First-principles data

Ag2SiTe2Se [Imm2] was studied in r2SCAN+rVV10, where its volume equals 27.8 Å^3/atom.
Within r2SCAN+rVV10, Ca6Bi3O2 [I4/mmm, #139] is found to have a volume of 25.7 Å^3/atom.
Rh18B11 [P1] was studied in r2SCAN, where its volume equals 11.0 Å^3/atom.
K3ScV2O8 [P-3m1] was studied in r2SCAN+rVV10, where its volume equals 14.9 Å^3/atom. Experimentally, K3ScV2O8 (P-3m1) has a volume of 15.36 Å³/atom (293 K, diffraction).
CoNb4Se8 [P63/mmc] was studied in r2SCAN, where its volume equals 20.4 Å^3/atom.
Within r2SCAN+rVV10, HgCd4Se4S [Imm2, #44] is found to have a volume of 27.8 Å^3/atom.
LiCuO [I4/mmm, #139] was studied in HSE06, where its volume equals 11.4 Å^3/atom. When it is measured, the volume is 11.50 Å³/atom (diffraction).
Nb2S3 [P21/m] was studied in r2SCAN+rVV10, where its volume equals 17.9 Å^3/atom.
Within r2SCANh, CdGaPS [R3m, #160] is found to have a volume of 22.4 Å^3/atom.
MgZn2Te3 [Imm2, #44] was studied in r2SCAN, where its volume equals 30.2 Å^3/atom.
Y2FeAl4Ge2 [I4/mmm, #139] was studied in r2SCAN, where its volume equals 18.6 Å^3/atom.
Within HSE06, Nb2O5 [Cmcm] is found to have a volume of 14.0 Å^3/atom. As measured, Nb2O5 (C2/c) has a volume of 11.91 Å³/atom (diffraction).
YCuOSe [P4/nmm, #129] was studied in PBE0, where its volume equals 16.5 Å^3/atom.
Within r2SCAN+rVV10, pyrochlore Sc2Ge2O7 is found to have a volume of 10.0 Å^3/atom.
Within r2SCAN, Mg5Rh3 [I4/mmm, #139] is found to have a volume of 15.8 Å^3/atom.
Ag(NO3)2 [C2/c] was studied in r2SCAN+rVV10, where its volume equals 13.6 Å^3/atom.